## defect chalcopyrite HgIn2Se4, pH: 1, window: potential
a Pourbaix diagram (r²SCAN, with tabulated energies of ions and oxides) results
maximum Pourbaix decomposition energy at pH 1 from −0.7 to 0.7 V: 0.56 eV atom⁻¹
maximum fraction of atoms other than O and H dissolved or released as gas at pH 1 between −0.7 and 0.7 V: 71 %
volume ratio of oxygen-containing solid products to the parent phase at its least stable potential between −0.7 and 0.7 V at pH 1: 0.0
E_min for stability in water (pH 1): -0.24 V
upper edge of the electrochemical stability window in pH 1 aqueous electrolyte: 0.15 V